When a neutral O vacancy in a sheet of H2CdO2 (35-atom cell) is calculated with DFT (r2SCAN) (remark: doubtful), the ionization energy is 4.47 eV.

We ran DFT (PBE) on Bi substituting for Ti (site 1 of 2) in HfZrTi2S8 (Pm) (1 in 4) (remark: doubtful: it includes the strain energy of another functional's geometry) and found that its substitution energy is 3.81 eV.

When Hf3Si2(100) (P4/mbm, no. 127) (t_film = 10.5 Å) is calculated with SevenNet-0 (machine-learned potential), the surface energy σ is 2.36 J m-2.

When RbBF4 (Cmcm, no. 63) is calculated with DFT (r2SCAN), the cell volume per atom is 18.0 Å3/atom. In experiments on RbBF4 (Pnma), the volume is 15.61 Å³/atom (diffraction).